Calculated properties

hexagonal HgAgNd (space group P-6m2, no. 187) by r²SCAN+rVV10 (remark: 4f moments left out; the magnetic order is undecided) -> largest atomic moment 0.05 μB, magnetisation 0.01 T, size of the spin polarisation at Fermi level 9 %, lead of parallel spins over the best other order 1 meV per magnetic atom
trigonal PtPdBa6 (space group P-31c, no. 163) by r2SCAN (remark: the magnetic order is undecided) -> largest atomic moment 0.02 μB, magnetisation 0.02 T, size of the spin polarisation at Fermi level 10 %
AlTa2O6 (space group P42/mnm) by PBE0 -> largest atomic moment 0.19 μB, magnetisation 0.00 T, lead of parallel spins over the best other order -7 meV per magnetic atom
Mo5Cr11 (space group Pm) by r²SCAN+rVV10 -> largest atomic moment 2.40 μB, magnetisation 0.01 T, size of the spin polarisation at Fermi level 2 %
VSe2 (space group P-6m2) by r²SCAN+rVV10 (remark: the magnetic order is undecided) -> largest atomic moment 1.05 μB, magnetisation 0.00 T, lead of parallel spins over the best other order -2 meV per magnetic atom
CoNi (space group R-3m) by r2SCAN -> largest atomic moment 1.96 μB, magnetisation 1.39 T, size of the spin polarisation at Fermi level 73 %, lead of parallel spins over the best other order 95 meV per magnetic atom [measured: Co0.5Ni0.5 (alloy, fcc, Fm-3m): saturation moment per atom = 1.173 μB (298 K); CoNi (alloy, Fm-3m): ordered moment = 1.8 μB (for Co, neutron diffuse scattering)]
tetragonal Al8Fe4Zr (space group I4/mmm, no. 139) by r2SCAN -> largest atomic moment 1.89 μB, magnetisation 0.40 T, size of the spin polarisation at Fermi level 8 %, lead of parallel spins over the best other order 14 meV per magnetic atom
tetragonal ZnFe9Ge2 (space group P4/mmm, no. 123) by r2SCAN -> largest atomic moment 2.71 μB, magnetisation 1.79 T, size of the spin polarisation at Fermi level 3 %, lead of parallel spins over the best other order 88 meV per magnetic atom
orthorhombic RhFeZnO4 (space group Imma, no. 74) by r²SCAN+U -> largest atomic moment 4.00 μB, magnetisation 0.00 T, lead of parallel spins over the best other order -6 meV per magnetic atom
triclinic Fe11O12 (space group P-1, no. 2) by r²SCAN+U -> largest atomic moment 3.88 μB, magnetisation 0.00 T, lead of parallel spins over the best other order -52 meV per magnetic atom
tetragonal ordered FeGa0.25Al0.75 (space group I4/mmm, no. 139) by r2SCAN -> largest atomic moment 2.38 μB, magnetisation 0.00 T, size of the spin polarisation at Fermi level 0.00 %
trigonal V3SCl7 (space group P3m1, no. 156) by r²SCAN+rVV10 -> largest atomic moment 1.68 μB, magnetisation 0.00 T, lead of parallel spins over the best other order -19 meV per magnetic atom